Relaxed structures from a DFT study of Ni on Mo's site in MoSe2 (P63/mmc)

They can include metastable forms and reference structures, such as a clean host or a free molecule. Learned potentials proposed many of the starting structures, and made any amorphous part.

A periodic cell (Mo17NiSe36), relaxed in DD-RSH-CAM with forces of up to 0.14 eV/Å left:
54
Lattice="9.916 0 0 4.958 8.5875 0 0 0 13.0926" pbc="T T T"
Se 1.783 0.856 1.565
Se 5.011 0.945 1.621
Se 3.295 3.812 1.648
Se 9.894 3.999 1.553
Se 8.302 6.711 1.584
Se 11.583 6.736 1.623
Se 6.625 3.8 1.662
Se 4.952 6.68 1.657
Se 8.373 1.002 1.851
Ni 10.261 2.128 3.091
Mo 3.359 1.863 3.258
Mo 6.545 1.901 3.339
Mo 4.955 4.76 3.284
Mo 11.558 4.845 3.255
Mo 8.232 4.875 3.263
Mo 6.677 7.547 3.264
Mo 9.922 7.644 3.282
Mo 13.193 7.567 3.329
Se 1.657 0.896 4.865
Se 3.269 3.798 4.882
Se 6.627 3.839 4.925
Se 9.868 3.872 4.87
Se 4.981 6.663 4.924
Se 4.924 0.932 4.97
Se 8.181 0.891 4.974
Se 8.287 6.699 4.959
Se 11.536 6.669 4.961
Se 3.309 1.911 8.179
Se 6.62 1.911 8.176
Se 9.926 1.915 8.18
Se 4.962 4.773 8.178
Se 8.271 4.774 8.18
Se 11.574 4.773 8.178
Se 6.616 7.638 8.18
Se 9.923 7.638 8.181
Se 13.229 7.639 8.176
Mo 1.663 0.962 9.819
Mo 4.97 0.964 9.814
Mo 8.277 0.963 9.813
Mo 3.315 3.823 9.815
Mo 6.62 3.823 9.813
Mo 9.927 3.825 9.819
Mo 4.967 6.686 9.814
Mo 8.273 6.686 9.815
Mo 11.582 6.686 9.814
Se 9.925 7.638 11.448
Se 3.314 1.912 11.453
Se 6.62 1.91 11.451
Se 9.921 1.912 11.456
Se 4.964 4.773 11.452
Se 8.265 4.774 11.451
Se 11.578 4.776 11.452
Se 6.615 7.634 11.451
Se 13.228 7.639 11.452

A periodic cell (Mo17NiSe36, charge -2), relaxed in DD-RSH-CAM with forces of up to 0.13 eV/Å left:
54
Lattice="9.916 0 0 4.958 8.5875 0 0 0 13.0926" pbc="T T T"
Se 9.897 3.944 1.454
Se 4.967 0.957 1.613
Se 3.325 3.831 1.62
Se 6.57 3.843 1.603
Se 8.273 6.729 1.593
Se 11.568 6.722 1.585
Se 4.971 6.763 1.684
Se 1.601 1.029 1.782
Se 8.333 1.051 1.789
Mo 8.223 4.792 3.178
Mo 11.584 4.808 3.189
Mo 3.385 1.95 3.291
Mo 6.527 1.975 3.289
Mo 4.95 4.81 3.264
Mo 6.719 7.622 3.312
Mo 9.927 7.618 3.256
Mo 13.131 7.609 3.306
Ni 9.921 1.319 3.461
Se 9.906 3.579 4.625
Se 4.965 0.94 4.945
Se 8.188 0.929 4.941
Se 3.284 3.86 4.881
Se 6.621 3.877 4.889
Se 8.331 6.605 4.905
Se 11.517 6.614 4.915
Se 4.971 6.718 4.906
Se 1.745 0.906 4.952
Se 3.309 1.923 8.179
Se 6.61 1.923 8.179
Se 9.916 1.925 8.173
Se 4.957 4.785 8.176
Se 8.267 4.779 8.178
Se 11.563 4.779 8.177
Se 6.612 7.641 8.178
Se 9.917 7.644 8.181
Se 13.22 7.644 8.176
Mo 1.656 0.971 9.813
Mo 4.963 0.969 9.819
Mo 8.27 0.971 9.813
Mo 3.308 3.833 9.817
Mo 6.613 3.835 9.817
Mo 9.919 3.832 9.824
Mo 4.961 6.694 9.817
Mo 8.268 6.69 9.819
Mo 11.573 6.691 9.819
Se 3.303 1.919 11.457
Se 6.615 1.919 11.457
Se 9.917 1.917 11.458
Se 4.957 4.786 11.459
Se 8.262 4.78 11.466
Se 11.568 4.78 11.465
Se 6.609 7.648 11.456
Se 9.918 7.642 11.458
Se 13.223 7.648 11.457

A periodic cell (Mo17NiSe36, charge -2, net moment 2 μB), relaxed in DD-RSH-CAM with forces of up to 0.15 eV/Å left:
54
Lattice="9.916 0 0 4.958 8.5875 0 0 0 13.0926" pbc="T T T"
Se 9.903 3.989 1.499
Se 4.972 0.944 1.588
Se 3.286 3.795 1.63
Se 6.597 3.805 1.617
Se 8.254 6.747 1.569
Se 11.583 6.75 1.581
Se 1.694 0.962 1.678
Se 8.293 1.032 1.738
Se 4.957 6.722 1.655
Mo 4.948 4.78 3.249
Mo 8.238 4.875 3.19
Mo 11.537 4.861 3.185
Mo 9.917 7.639 3.247
Mo 3.385 1.844 3.268
Mo 6.532 1.887 3.275
Mo 6.67 7.584 3.298
Mo 13.177 7.609 3.29
Ni 9.979 1.589 3.53
Se 3.249 3.817 4.837
Se 9.899 3.803 4.763
Se 4.969 0.925 4.937
Se 6.63 3.832 4.852
Se 8.306 6.649 4.919
Se 4.951 6.679 4.902
Se 11.542 6.659 4.903
Se 1.832 0.858 5.025
Se 8.126 0.901 5.01
Se 3.308 1.918 8.178
Se 6.609 1.917 8.178
Se 9.917 1.919 8.174
Se 4.955 4.777 8.178
Se 8.264 4.775 8.178
Se 11.564 4.776 8.175
Se 6.609 7.635 8.178
Se 9.915 7.64 8.181
Se 13.22 7.639 8.175
Mo 1.657 0.963 9.813
Mo 4.961 0.967 9.819
Mo 8.267 0.965 9.813
Mo 3.306 3.827 9.818
Mo 6.613 3.827 9.819
Mo 9.918 3.829 9.821
Mo 4.959 6.689 9.819
Mo 8.264 6.686 9.82
Mo 11.574 6.687 9.818
Se 3.302 1.913 11.459
Se 6.614 1.912 11.459
Se 9.917 1.913 11.456
Se 4.955 4.777 11.46
Se 8.262 4.776 11.462
Se 11.567 4.777 11.462
Se 6.608 7.643 11.457
Se 9.918 7.638 11.456
Se 13.221 7.644 11.457

A periodic cell (Mo17NiSe36, charge -4), relaxed in DD-RSH-CAM with forces of up to 0.14 eV/Å left:
54
Lattice="9.916 0 0 4.958 8.5875 0 0 0 13.0926" pbc="T T T"
Se 4.946 0.919 1.595
Se 8.239 0.903 1.603
Se 6.624 3.812 1.632
Se 9.938 3.905 1.599
Se 8.277 6.737 1.639
Se 11.584 6.699 1.571
Se 3.304 3.76 1.686
Se 5.025 6.669 1.673
Se 1.574 0.999 1.864
Ni 9.39 2.223 3.13
Mo 6.536 1.869 3.245
Mo 8.273 4.846 3.241
Mo 3.412 1.823 3.332
Mo 4.982 4.745 3.282
Mo 11.599 4.876 3.257
Mo 13.212 7.526 3.259
Mo 6.679 7.584 3.346
Mo 9.964 7.628 3.282
Se 8.374 0.955 4.784
Se 9.956 3.76 4.792
Se 3.293 3.799 4.895
Se 6.658 3.799 4.875
Se 4.979 6.647 4.921
Se 8.337 6.647 4.937
Se 5.038 0.912 4.976
Se 11.598 6.695 4.965
Se 1.799 0.859 5.055
Se 3.313 1.902 8.178
Se 6.626 1.899 8.183
Se 9.932 1.909 8.185
Se 4.967 4.766 8.178
Se 8.266 4.765 8.188
Se 11.583 4.765 8.183
Se 6.616 7.624 8.164
Se 9.928 7.629 8.184
Se 13.231 7.629 8.179
Mo 1.674 0.929 9.819
Mo 8.284 0.949 9.828
Mo 4.972 0.954 9.828
Mo 3.321 3.818 9.83
Mo 6.615 3.811 9.827
Mo 9.933 3.83 9.832
Mo 4.973 6.679 9.829
Mo 8.261 6.684 9.825
Mo 11.586 6.669 9.828
Se 3.309 1.896 11.476
Se 6.626 1.899 11.476
Se 9.936 1.902 11.467
Se 4.969 4.766 11.479
Se 8.261 4.771 11.468
Se 11.586 4.767 11.475
Se 6.619 7.634 11.485
Se 9.928 7.629 11.47
Se 13.232 7.63 11.472

A periodic cell (Mo17NiSe36, charge -4, net moment 2 μB), relaxed in DD-RSH-CAM:
54
Lattice="9.916 0 0 4.958 8.5875 0 0 0 13.0926" pbc="T T T"
Se 9.931 3.966 1.547
Se 4.951 0.929 1.614
Se 8.172 0.877 1.554
Se 8.284 6.717 1.641
Se 11.571 6.686 1.601
Se 3.301 3.765 1.701
Se 6.631 3.811 1.656
Se 5.011 6.68 1.687
Se 1.63 0.965 1.798
Ni 9.659 2.087 3.056
Mo 3.407 1.828 3.349
Mo 6.547 1.868 3.262
Mo 4.976 4.748 3.294
Mo 8.281 4.834 3.257
Mo 11.587 4.855 3.279
Mo 13.178 7.548 3.27
Mo 6.706 7.58 3.35
Mo 9.949 7.636 3.295
Se 8.321 0.938 4.852
Se 3.3 3.802 4.914
Se 6.66 3.798 4.885
Se 9.949 3.825 4.875
Se 4.972 6.668 4.921
Se 1.785 0.875 5.009
Se 5.04 0.919 4.987
Se 8.339 6.64 4.959
Se 11.588 6.687 4.961
Se 8.267 4.725 8.149
Se 3.307 1.919 8.181
Se 6.645 1.909 8.162
Se 9.921 1.91 8.183
Se 4.972 4.768 8.186
Se 11.563 4.77 8.187
Se 6.622 7.634 8.189
Se 9.892 7.648 8.217
Se 13.223 7.632 8.184
Mo 1.654 0.978 9.819
Mo 5.008 1.031 9.822
Mo 8.277 0.96 9.826
Mo 3.317 3.829 9.822
Mo 6.638 3.803 9.822
Mo 9.905 3.816 9.827
Mo 8.247 6.574 9.822
Mo 4.965 6.676 9.821
Mo 11.575 6.678 9.822
Se 9.892 7.645 11.427
Se 3.304 1.917 11.462
Se 6.642 1.911 11.485
Se 9.925 1.906 11.466
Se 8.262 4.73 11.498
Se 4.971 4.768 11.457
Se 11.569 4.773 11.456
Se 6.622 7.636 11.452
Se 13.224 7.627 11.459

A periodic cell (Mo17NiSe36, charge -2, net moment 2 μB), relaxed in DD-RSH-CAM with forces of up to 0.39 eV/Å left:
54
Lattice="9.916 0 0 4.958 8.5875 0 0 0 13.0926" pbc="T T T"
Se 9.893 3.979 1.53
Se 4.962 0.953 1.593
Se 3.294 3.795 1.627
Se 6.622 3.806 1.629
Se 4.963 6.697 1.647
Se 11.589 6.744 1.589
Se 8.251 6.764 1.583
Se 1.665 0.962 1.685
Se 8.286 1.001 1.7
Mo 11.552 4.85 3.201
Mo 8.272 4.888 3.195
Mo 3.358 1.859 3.269
Mo 6.529 1.873 3.273
Mo 4.953 4.771 3.253
Mo 6.641 7.591 3.296
Mo 13.199 7.584 3.289
Mo 9.919 7.656 3.25
Ni 9.948 1.618 3.513
Se 6.654 3.826 4.848
Se 9.895 3.82 4.784
Se 4.96 0.937 4.933
Se 3.265 3.814 4.853
Se 4.958 6.659 4.91
Se 8.298 6.675 4.913
Se 11.55 6.667 4.905
Se 1.786 0.872 5.009
Se 8.149 0.892 5.005
Se 3.307 1.917 8.176
Se 6.61 1.915 8.175
Se 9.915 1.918 8.173
Se 4.957 4.775 8.178
Se 8.264 4.776 8.175
Se 11.566 4.776 8.173
Se 6.609 7.636 8.176
Se 9.916 7.64 8.179
Se 13.222 7.639 8.173
Mo 1.657 0.963 9.811
Mo 4.962 0.966 9.817
Mo 8.267 0.963 9.813
Mo 3.307 3.825 9.817
Mo 6.615 3.825 9.817
Mo 9.919 3.829 9.818
Mo 4.96 6.688 9.817
Mo 8.264 6.687 9.817
Mo 11.575 6.687 9.816
Se 3.302 1.911 11.457
Se 6.615 1.911 11.459
Se 9.916 1.914 11.454
Se 4.958 4.775 11.457
Se 8.263 4.777 11.459
Se 11.568 4.777 11.459
Se 6.608 7.643 11.455
Se 9.918 7.638 11.454
Se 13.222 7.643 11.457

A periodic cell (Mo17NiSe36, charge -2, net moment 4 μB), relaxed in DD-RSH-CAM with forces of up to 0.18 eV/Å left:
54
Lattice="9.916 0 0 4.958 8.5875 0 0 0 13.0926" pbc="T T T"
Se 9.911 4.026 1.478
Se 4.969 0.947 1.588
Se 3.288 3.784 1.629
Se 6.617 3.797 1.627
Se 4.958 6.693 1.648
Se 8.237 6.779 1.585
Se 11.603 6.778 1.584
Se 1.65 0.983 1.701
Se 8.292 1.02 1.72
Mo 8.278 4.888 3.177
Mo 11.543 4.881 3.179
Mo 9.919 7.656 3.249
Mo 3.375 1.837 3.27
Mo 6.541 1.863 3.275
Mo 4.95 4.769 3.251
Mo 6.615 7.583 3.307
Mo 13.216 7.595 3.303
Ni 9.929 1.541 3.536
Se 9.908 3.797 4.738
Se 3.247 3.81 4.834
Se 6.658 3.826 4.836
Se 4.966 0.928 4.939
Se 4.955 6.639 4.924
Se 8.295 6.663 4.907
Se 11.55 6.669 4.908
Se 1.808 0.869 5.032
Se 8.125 0.89 5.035
Se 3.308 1.919 8.177
Se 6.61 1.918 8.177
Se 9.917 1.921 8.173
Se 4.957 4.775 8.177
Se 8.265 4.776 8.177
Se 11.565 4.777 8.175
Se 6.61 7.637 8.177
Se 9.915 7.64 8.18
Se 13.223 7.639 8.175
Mo 1.657 0.965 9.812
Mo 4.962 0.966 9.818
Mo 8.269 0.966 9.812
Mo 3.307 3.828 9.818
Mo 6.614 3.827 9.818
Mo 9.919 3.83 9.821
Mo 4.961 6.687 9.817
Mo 8.264 6.688 9.818
Mo 11.574 6.688 9.816
Se 3.303 1.913 11.457
Se 6.615 1.913 11.458
Se 9.917 1.914 11.455
Se 4.957 4.777 11.459
Se 8.262 4.778 11.461
Se 11.569 4.779 11.461
Se 6.608 7.644 11.455
Se 9.918 7.639 11.455
Se 13.224 7.644 11.455

A periodic cell (Mo17NiSe36, net moment 2 μB), relaxed in DD-RSH-CAM with forces of up to 0.18 eV/Å left:
54
Lattice="9.916 0 0 4.958 8.5875 0 0 0 13.0926" pbc="T T T"
Se 1.743 0.869 1.61
Se 4.972 0.946 1.635
Se 8.254 0.95 1.623
Se 6.59 3.819 1.641
Se 9.894 3.955 1.61
Se 4.948 6.659 1.644
Se 8.283 6.698 1.584
Se 11.575 6.716 1.629
Se 3.24 3.779 1.679
Ni 9.99 1.96 3.106
Mo 3.345 1.827 3.303
Mo 6.582 1.907 3.273
Mo 4.929 4.754 3.283
Mo 8.207 4.867 3.267
Mo 11.521 4.859 3.289
Mo 6.654 7.537 3.271
Mo 9.923 7.639 3.281
Mo 13.212 7.6 3.285
Se 1.715 0.882 4.903
Se 5.004 0.942 4.934
Se 8.313 0.97 4.896
Se 3.245 3.788 4.905
Se 6.603 3.815 4.905
Se 9.886 3.918 4.901
Se 4.956 6.662 4.916
Se 11.573 6.718 4.939
Se 8.277 6.689 4.972
Se 3.303 1.905 8.177
Se 6.611 1.907 8.18
Se 9.916 1.909 8.181
Se 4.955 4.768 8.18
Se 8.261 4.769 8.18
Se 11.565 4.771 8.177
Se 6.609 7.634 8.181
Se 9.916 7.635 8.181
Se 13.221 7.636 8.178
Mo 1.656 0.957 9.818
Mo 4.962 0.96 9.816
Mo 8.268 0.959 9.817
Mo 3.306 3.818 9.813
Mo 6.613 3.819 9.816
Mo 9.919 3.821 9.817
Mo 4.96 6.681 9.815
Mo 8.265 6.682 9.816
Mo 11.574 6.682 9.815
Se 9.917 7.633 11.45
Se 3.306 1.908 11.453
Se 6.611 1.907 11.455
Se 9.916 1.909 11.455
Se 4.953 4.768 11.451
Se 8.26 4.77 11.452
Se 11.569 4.771 11.452
Se 6.608 7.63 11.453
Se 13.221 7.633 11.452

A periodic cell (Mo17NiSe36, net moment 4 μB), relaxed in DD-RSH-CAM with forces of up to 0.29 eV/Å left:
54
Lattice="9.916 0 0 4.958 8.5875 0 0 0 13.0926" pbc="T T T"
Se 1.709 0.92 1.633
Se 4.975 0.936 1.595
Se 6.617 3.815 1.648
Se 9.863 3.897 1.629
Se 4.965 6.674 1.643
Se 8.285 6.709 1.601
Se 11.543 6.688 1.594
Se 8.3 0.935 1.694
Se 3.275 3.804 1.653
Mo 3.358 1.866 3.265
Mo 6.538 1.893 3.283
Ni 9.95 1.916 3.251
Mo 4.946 4.76 3.272
Mo 11.554 4.842 3.277
Mo 8.25 4.854 3.267
Mo 6.674 7.574 3.276
Mo 9.924 7.643 3.271
Mo 13.168 7.573 3.26
Se 8.277 0.995 4.838
Se 1.674 0.876 4.896
Se 4.95 0.934 4.949
Se 3.276 3.802 4.89
Se 6.617 3.824 4.9
Se 9.918 3.897 4.916
Se 4.956 6.679 4.896
Se 8.296 6.688 4.943
Se 11.557 6.709 4.945
Se 3.304 1.908 8.179
Se 6.612 1.908 8.178
Se 9.916 1.91 8.18
Se 4.956 4.771 8.178
Se 8.262 4.771 8.179
Se 11.568 4.771 8.178
Se 6.609 7.632 8.179
Se 9.916 7.634 8.182
Se 13.222 7.635 8.179
Mo 1.657 0.958 9.816
Mo 4.962 0.96 9.816
Mo 8.268 0.959 9.816
Mo 3.308 3.82 9.816
Mo 6.613 3.82 9.815
Mo 9.919 3.822 9.816
Mo 4.961 6.682 9.817
Mo 8.266 6.683 9.816
Mo 11.574 6.683 9.816
Se 9.916 7.633 11.45
Se 3.304 1.908 11.454
Se 6.612 1.909 11.453
Se 9.916 1.909 11.452
Se 4.957 4.77 11.454
Se 8.261 4.771 11.453
Se 11.568 4.771 11.453
Se 6.61 7.633 11.452
Se 13.221 7.635 11.454

A periodic cell (Mo17NiSe36, charge -1, net moment 3 μB), relaxed in DD-RSH-CAM with forces of up to 0.21 eV/Å left:
54
Lattice="9.916 0 0 4.958 8.5875 0 0 0 13.0926" pbc="T T T"
Se 9.903 3.996 1.505
Se 4.958 0.948 1.6
Se 3.301 3.8 1.621
Se 6.609 3.811 1.616
Se 8.26 6.749 1.574
Se 11.585 6.745 1.588
Se 1.656 0.964 1.711
Se 8.269 1.008 1.7
Se 4.963 6.719 1.655
Mo 11.557 4.841 3.188
Mo 8.257 4.865 3.19
Mo 9.915 7.638 3.25
Mo 3.368 1.871 3.276
Mo 6.541 1.887 3.268
Mo 4.953 4.78 3.252
Mo 6.67 7.593 3.302
Mo 13.182 7.609 3.293
Ni 9.929 1.608 3.527
Se 9.9 3.808 4.777
Se 4.966 0.932 4.929
Se 3.267 3.822 4.854
Se 6.642 3.831 4.854
Se 11.539 6.649 4.9
Se 4.959 6.674 4.91
Se 8.311 6.652 4.922
Se 1.811 0.861 5.016
Se 8.133 0.889 5.002
Se 3.309 1.917 8.179
Se 6.609 1.916 8.179
Se 9.916 1.918 8.174
Se 4.957 4.776 8.178
Se 8.264 4.775 8.178
Se 11.567 4.776 8.177
Se 6.61 7.635 8.178
Se 9.916 7.639 8.181
Se 13.221 7.637 8.177
Mo 1.657 0.964 9.811
Mo 4.962 0.966 9.818
Mo 8.268 0.964 9.812
Mo 3.308 3.827 9.817
Mo 6.614 3.827 9.817
Mo 9.92 3.828 9.818
Mo 4.961 6.688 9.817
Mo 8.265 6.687 9.817
Mo 11.575 6.687 9.817
Se 3.302 1.912 11.455
Se 6.614 1.912 11.455
Se 9.917 1.913 11.452
Se 4.958 4.777 11.456
Se 8.263 4.776 11.456
Se 11.569 4.777 11.457
Se 6.609 7.643 11.453
Se 9.917 7.638 11.453
Se 13.222 7.643 11.454

A periodic cell (Mo17NiSe36, charge -1, net moment 5 μB), relaxed in DD-RSH-CAM with forces of up to 0.19 eV/Å left:
54
Lattice="9.916 0 0 4.958 8.5875 0 0 0 13.0926" pbc="T T T"
Se 1.678 0.897 1.63
Se 4.956 0.942 1.61
Se 8.24 0.967 1.639
Se 6.621 3.816 1.643
Se 9.926 3.88 1.627
Se 4.955 6.691 1.647
Se 8.286 6.687 1.603
Se 11.564 6.706 1.61
Se 3.282 3.804 1.65
Mo 3.354 1.868 3.273
Mo 6.56 1.884 3.259
Ni 9.945 1.932 3.3
Mo 4.95 4.764 3.267
Mo 8.256 4.841 3.272
Mo 11.557 4.836 3.263
Mo 6.665 7.591 3.266
Mo 9.919 7.638 3.268
Mo 13.174 7.6 3.275
Se 1.711 0.93 4.919
Se 4.976 0.942 4.924
Se 8.256 0.921 4.904
Se 3.283 3.806 4.885
Se 6.621 3.808 4.887
Se 9.881 3.889 4.922
Se 4.96 6.686 4.892
Se 8.28 6.7 4.932
Se 11.555 6.688 4.927
Se 3.305 1.908 8.176
Se 6.612 1.907 8.176
Se 9.916 1.909 8.178
Se 4.957 4.771 8.177
Se 8.262 4.77 8.177
Se 11.568 4.77 8.176
Se 6.609 7.634 8.177
Se 9.916 7.634 8.18
Se 13.222 7.635 8.175
Mo 1.658 0.957 9.815
Mo 4.962 0.96 9.816
Mo 8.267 0.958 9.815
Mo 3.308 3.819 9.816
Mo 6.614 3.819 9.816
Mo 9.919 3.822 9.815
Mo 4.961 6.683 9.816
Mo 8.265 6.682 9.816
Mo 11.575 6.682 9.815
Se 3.304 1.908 11.455
Se 6.612 1.907 11.456
Se 9.917 1.908 11.453
Se 4.957 4.77 11.454
Se 8.263 4.769 11.454
Se 11.568 4.771 11.454
Se 6.61 7.633 11.455
Se 9.916 7.633 11.451
Se 13.221 7.635 11.455

A periodic cell (Mo17NiSe36, charge +1, net moment 1 μB), relaxed in DD-RSH-CAM with forces of up to 0.20 eV/Å left:
54
Lattice="9.916 0 0 4.958 8.5875 0 0 0 13.0926" pbc="T T T"
Se 1.846 0.843 1.524
Se 5.02 0.955 1.592
Se 8.246 0.959 1.582
Se 6.625 3.864 1.647
Se 4.98 6.673 1.605
Se 8.342 6.682 1.579
Se 11.572 6.685 1.62
Se 3.253 3.822 1.678
Se 9.894 3.87 1.712
Ni 10.051 1.7 3.03
Mo 6.698 7.562 3.224
Mo 13.234 7.628 3.238
Mo 3.388 1.865 3.256
Mo 6.583 1.947 3.267
Mo 4.951 4.788 3.273
Mo 8.235 4.89 3.305
Mo 9.955 7.664 3.274
Mo 11.54 4.875 3.352
Se 1.726 0.925 4.843
Se 8.373 1.077 4.788
Se 5.001 0.964 4.928
Se 3.293 3.803 4.91
Se 6.613 3.853 4.923
Se 4.987 6.715 4.884
Se 11.617 6.79 4.943
Se 9.916 4.03 4.991
Se 8.299 6.75 4.971
Se 3.303 1.904 8.164
Se 6.612 1.905 8.164
Se 9.916 1.906 8.167
Se 4.953 4.77 8.164
Se 8.26 4.769 8.166
Se 11.566 4.771 8.161
Se 6.607 7.631 8.168
Se 9.917 7.634 8.168
Se 13.222 7.635 8.165
Mo 1.656 0.957 9.803
Mo 4.964 0.959 9.799
Mo 8.268 0.958 9.803
Mo 3.306 3.819 9.797
Mo 6.612 3.82 9.798
Mo 9.92 3.821 9.799
Mo 4.96 6.682 9.801
Mo 8.266 6.681 9.799
Mo 11.574 6.682 9.799
Se 3.307 1.909 11.435
Se 6.61 1.909 11.435
Se 9.916 1.909 11.438
Se 4.953 4.767 11.435
Se 8.261 4.768 11.435
Se 11.567 4.769 11.435
Se 6.609 7.627 11.435
Se 9.918 7.632 11.433
Se 13.219 7.633 11.438

A periodic cell (Mo17NiSe36, charge +1, net moment 1 μB), relaxed in HSE06 with forces of up to 0.27 eV/Å left:
54
Lattice="9.916 0 0 4.958 8.5875 0 0 0 13.0926" pbc="T T T"
Se 1.752 0.886 1.588
Se 5.011 0.957 1.586
Se 6.624 3.867 1.633
Se 4.979 6.671 1.597
Se 8.342 6.672 1.571
Se 11.573 6.692 1.606
Se 8.35 1.013 1.656
Se 3.255 3.827 1.661
Se 9.912 3.761 1.785
Ni 10.05 1.664 3.074
Mo 3.369 1.878 3.246
Mo 6.593 1.962 3.248
Mo 6.689 7.566 3.217
Mo 13.238 7.629 3.234
Mo 4.951 4.783 3.264
Mo 8.218 4.877 3.311
Mo 11.551 4.874 3.333
Mo 9.953 7.659 3.265
Se 8.438 1.089 4.738
Se 1.676 0.948 4.804
Se 5.003 0.965 4.914
Se 3.29 3.806 4.902
Se 6.604 3.849 4.921
Se 4.986 6.713 4.878
Se 11.615 6.786 4.937
Se 9.914 4.006 4.97
Se 8.296 6.76 4.96
Se 3.303 1.905 8.165
Se 6.612 1.907 8.167
Se 9.917 1.907 8.168
Se 4.954 4.771 8.167
Se 8.261 4.77 8.167
Se 11.566 4.771 8.164
Se 6.607 7.634 8.17
Se 9.917 7.634 8.169
Se 13.223 7.636 8.168
Mo 1.655 0.958 9.804
Mo 4.962 0.959 9.801
Mo 8.269 0.959 9.804
Mo 3.306 3.819 9.799
Mo 6.612 3.821 9.801
Mo 9.919 3.82 9.799
Mo 4.96 6.682 9.804
Mo 8.266 6.682 9.801
Mo 11.574 6.682 9.801
Se 3.306 1.909 11.437
Se 6.61 1.909 11.437
Se 9.917 1.911 11.438
Se 4.953 4.768 11.436
Se 8.263 4.769 11.435
Se 11.566 4.769 11.436
Se 6.61 7.63 11.437
Se 9.917 7.633 11.434
Se 13.22 7.633 11.439

A periodic cell (Mo17NiSe36, net moment 2 μB), relaxed in HSE06 with forces of up to 0.32 eV/Å left:
54
Lattice="9.916 0 0 4.958 8.5875 0 0 0 13.0926" pbc="T T T"
Se 1.687 0.895 1.643
Se 4.975 0.943 1.623
Se 6.593 3.82 1.634
Se 9.88 3.894 1.634
Se 4.95 6.663 1.636
Se 8.281 6.701 1.588
Se 11.573 6.708 1.628
Se 8.346 1.006 1.707
Se 3.251 3.789 1.657
Ni 10.06 1.992 3.174
Mo 3.324 1.841 3.275
Mo 6.576 1.914 3.273
Mo 4.929 4.752 3.275
Mo 11.519 4.819 3.273
Mo 8.204 4.856 3.267
Mo 6.645 7.547 3.277
Mo 9.918 7.637 3.274
Mo 13.221 7.6 3.281
Se 8.347 1 4.846
Se 1.685 0.89 4.897
Se 4.978 0.942 4.925
Se 3.248 3.788 4.891
Se 6.6 3.818 4.908
Se 9.873 3.877 4.893
Se 4.954 6.66 4.919
Se 11.566 6.7 4.922
Se 8.284 6.691 4.956
Se 3.302 1.905 8.179
Se 6.611 1.907 8.179
Se 9.915 1.909 8.181
Se 4.954 4.768 8.181
Se 8.26 4.769 8.181
Se 11.565 4.77 8.179
Se 6.607 7.633 8.181
Se 9.915 7.634 8.182
Se 13.22 7.636 8.178
Mo 1.654 0.956 9.817
Mo 4.961 0.959 9.816
Mo 8.267 0.958 9.817
Mo 3.304 3.817 9.815
Mo 6.611 3.818 9.816
Mo 9.917 3.82 9.817
Mo 4.958 6.681 9.816
Mo 8.263 6.681 9.816
Mo 11.573 6.681 9.815
Se 9.916 7.632 11.45
Se 3.303 1.907 11.454
Se 6.61 1.906 11.454
Se 9.915 1.908 11.454
Se 4.953 4.768 11.451
Se 8.259 4.769 11.451
Se 11.567 4.771 11.453
Se 6.607 7.631 11.452
Se 13.22 7.633 11.453

A periodic cell (Mo17NiSe36, charge -1, net moment 5 μB), relaxed in HSE06:
54
Lattice="9.916 0 0 4.958 8.5875 0 0 0 13.0926" pbc="T T T"
Se 4.963 0.945 1.617
Se 3.288 3.809 1.646
Se 6.62 3.815 1.643
Se 9.903 3.842 1.649
Se 4.96 6.688 1.644
Se 8.279 6.693 1.608
Se 11.56 6.692 1.616
Se 1.658 0.936 1.654
Se 8.282 0.963 1.668
Mo 3.34 1.882 3.269
Mo 6.568 1.893 3.269
Ni 9.945 1.933 3.286
Mo 4.952 4.766 3.269
Mo 8.256 4.828 3.268
Mo 11.562 4.818 3.269
Mo 6.654 7.597 3.27
Mo 9.916 7.635 3.269
Mo 13.186 7.602 3.269
Se 1.662 0.932 4.89
Se 4.962 0.944 4.921
Se 8.278 0.962 4.874
Se 3.289 3.808 4.892
Se 6.62 3.815 4.894
Se 9.905 3.844 4.892
Se 4.959 6.687 4.895
Se 8.281 6.69 4.929
Se 11.56 6.692 4.922
Se 3.305 1.908 8.177
Se 6.612 1.908 8.177
Se 9.916 1.909 8.178
Se 4.957 4.771 8.179
Se 8.263 4.77 8.178
Se 11.568 4.771 8.177
Se 6.61 7.634 8.178
Se 9.916 7.634 8.181
Se 13.222 7.635 8.177
Mo 1.656 0.957 9.815
Mo 4.962 0.96 9.816
Mo 8.267 0.958 9.816
Mo 3.307 3.819 9.816
Mo 6.615 3.819 9.816
Mo 9.919 3.821 9.816
Mo 4.961 6.683 9.816
Mo 8.265 6.682 9.816
Mo 11.574 6.682 9.816
Se 3.304 1.907 11.455
Se 6.613 1.907 11.455
Se 9.917 1.908 11.453
Se 4.958 4.77 11.452
Se 8.264 4.77 11.454
Se 11.568 4.77 11.454
Se 6.61 7.634 11.454
Se 9.917 7.633 11.451
Se 13.221 7.635 11.454
